HSE06 hybrid DFT gives rock-salt lead selenide (space group No. 225) (carriers: electrons) a HSE06 minimum same-k energy spacing from the lowest conduction band to the next near the conduction band minimum (up to 5 eV) of 1.57 eV.
r2SCAN meta-GGA gives Cu4Zr3Si2 (space group No. 189) a total magnetic moment per atom of 0.0 μB per atom.
r2SCAN meta-GGA predicts that ScAgBaTe3 (space group No. 63) has a ρ_calc of 6.01 g/cm^3, an energy relative to the most stable decomposition products of 24 meV atom⁻¹ and a cohesive energy E_c of 3.97 eV atom⁻¹.
r2SCAN+rVV10 gives the (011) surface of C3O6N8 (space group P21212) an E_surf of 0.1 J/m^2.
r2SCAN meta-GGA predicts that the (111) surface of MgCr2Te4 (space group Fd-3m) has an E_surf of 0.6 J/m^2.
r2SCAN+U gives ZrMnO3 (space group No. 148) (temperature: 300) a 4-phonon to total scattering rate ratio τ_4ph⁻¹/τ_tot⁻¹ for heat-carrying modes (phonon BTE, r2SCAN+U, 300 K) of 8.4 %, a MFP above which phonons contribute half of κ_L at 300 K from the Boltzmann transport equation with r²SCAN+U of 53.5 nm and a relative increase in r²SCAN+U κ_ph at T = 300 K with isotope scattering switched off of 0.46 %.
r2SCAN+rVV10 gives Ag3Cs3As2 (space group No. 166) a total magnetic moment per atom of 0.0 μB per atom.
r2SCAN meta-GGA gives Ba3Zr2S7 (space group I4/mmm) a volume per atom of 27 Å3/atom. Experiment gives Ba3Zr2S7 (I4/mmm) a volume of 26.55 Å³/atom (295 K, diffraction).
r2SCAN+U gives Cu3Mo2O10H2 (space group No. 2) a shear modulus G of 26 GPa and an E of 64 GPa.
HSEsol predicts that Al2SiTe (space group No. 122) has a volume per atom of 26 Å3/atom.
r2SCAN+rVV10 predicts that tsumoite (bismuth monotelluride) has a K_0 of 32 GPa.
r2SCAN, intrinsic part, bands filled at 300 K predicts that Pd6Te (space group No. 166) has an unconventional spin Hall conductivity (r²SCAN, spin polarisation along the spin flow) of 51 ħ/e S/cm and a r2SCAN SHC of 673 ħ/e S/cm.